Simulation summary

- monoclinic diantimony trisulfide (Sb₂S₃) (space group No. 12): PET-OMAD-S+D3(BJ) (machine-learned potential) (remark: doubtful: it relaxed to a cell whose proportions differ from the given one's by over 8%) atomic volume 21.8 Å³/atom; vs experiment: Sb2S3 (Pnma): volume 24.16 Å³/atom (diffraction)
- monoclinic InGa₃N₄ (space group No. 8): GGA-PBEsol atomic volume 12.3 Å³/atom
- monoclinic In₄PAs₃ (space group No. 8): optB88-vdW atomic volume 29.2 Å³/atom
- orthorhombic Cs₂PtH₃F₃ (space group No. 42): GGA-PBEsol atomic volume 18.8 Å³/atom
- gamma-tin difluoride (space group No. 92): PET-OMAD-S (machine-learned potential) atomic volume 17.5 Å³/atom; vs experiment: SnF2 (P212121): volume 18.11 Å³/atom (diffraction)
- cubic Sn₅Si₃ (space group No. 215): BLYP atomic volume 32.2 Å³/atom
- trigonal GaAlP₂ (space group No. 156): MACE-MPA-0 (machine-learned potential) atomic volume 20.9 Å³/atom
- trigonal Nb₂Mo₂Se₆TeS (space group No. 156): DFT-LDA atomic volume 20.4 Å³/atom
- cubic elemental iron (Fe) (space group No. 227): GGA-PBE atomic volume 12.2 Å³/atom; vs experiment: Fe (Im-3m): volume 11.64 Å³/atom (10 K, diffraction)
- B2 CuZr: PET-OMat-S (machine-learned potential) atomic volume 17.4 Å³/atom
- orthorhombic PbSnS₂ (space group No. 38): GGA-PBEsol atomic volume 24.0 Å³/atom
- trigonal TaMoN₂ (space group No. 164): PET-OMat-S (machine-learned potential) atomic volume 10.5 Å³/atom
- monoclinic Be₅ZnO₆ (space group No. 8): MACE-MPA-0 (machine-learned potential) atomic volume 7.9 Å³/atom
- Ga2AlSbAs2 (space group Imm2): CHGNet 0.3.0 (machine-learned potential) atomic volume 25.6 Å³/atom
- hexagonal YGa₃ (space group No. 194): PET-MAD-S 1.6 (machine-learned potential) atomic volume 19.3 Å³/atom
- 1T-SnSSe: PET-OMAD-S+D3(BJ) (machine-learned potential) atomic volume 22.3 Å³/atom